Calculated properties

monoclinic Na₂In₂SiS₆ (Cc)
functional: B3LYP
theoretical VBM–CBM gap: 3.57 eV
expt.: band gap 3.27 eV (monoclinic)

orthorhombic RbCuZrSe₃ (Cmcm)
functional: BLYP
theoretical VBM–CBM gap: 0.38 eV
expt.: band gap 0.95 eV (diffuse reflectance)